TiNaF5 [P21/m] by r²SCAN+rVV10 -> volume 13.4 Å³/atom
cesium arsenide (Cs3As) [R-3] by r²SCAN+rVV10 -> energy of formation -0.32 eV/atom
chromium(II) fluoride (CrF2) [P21/c] by HSE06+D3 -> largest atomic moment 3.12 μB, magnetisation 0.00 T, lead of parallel spins over the best other order -5 meV per magnetic atom; vs measured: ordered moment = 3.96 μB (distorted rutile, for Cr)
Tl2InAlTe4 [I-42m] by r²SCAN+rVV10 -> energy of formation -0.51 eV/atom
Tm3Pt5Al [P-62m] by PBE (remark: 4f moments left out) -> net moment 0.00 μB/atom
InLuF6 [R-3] by r²SCAN+U -> energy of formation -3.58 eV/atom
InKTe2 [I-42d] by r2SCAN -> theoretical least direct gap 1.63 eV
Cu2Hg3S2Cl6 [P-1] by r²SCAN+rVV10 -> volume 25.3 Å³/atom
Ga2Na2SiS6 [Fdd2] by r²SCAN+rVV10 -> volume 22.4 Å³/atom
CrN [P63/mmc], no spin by PBE -> volume 8.1 Å³/atom; vs measured: CrN (Fm-3m): volume = 8.92 Å³/atom (diffraction)
SnZnNiBa6 [Immm] by r2SCAN -> energy of formation -0.22 eV/atom
magnesium perchlorate (Mg(ClO4)2) [P21/c] by r2SCAN -> volume 13.5 Å³/atom; vs measured: volume = 12.82 Å³/atom (296 K, diffraction)
GaRhRuGe2 [P-4c2] by HSE06 -> theoretical band gap 0.35 eV
CrLaSiN [P4/nmm] by r2SCAN -> volume 16.9 Å³/atom
TiCo2Ge [Fm-3m], double counting: fixed, kelvin: 600 by PBEsol+DMFT at 600 K with a fixed double counting, paramagnetic -> paramagnet's gap by DMFT 0.0 eV, mass enhancement by DMFT 1.9, electronic heat capacity coefficient γ by DMFT, per formula unit 25.6 mJ/(mol K²), paramagnet's largest lasting local moment along one axis by DMFT 0.5 μB, largest instantaneous local moment along one axis by DMFT 1.57 μB
Ca2MnGaO5 [Ima2] by r²SCAN+U -> spin polarisation of a current along its best direction 0.0 %, largest altermagnetic splitting 0.00 eV, mean altermagnetic splitting 0.000 eV, lead of the best altermagnetic order over the best other -11.6 meV per magnetic atom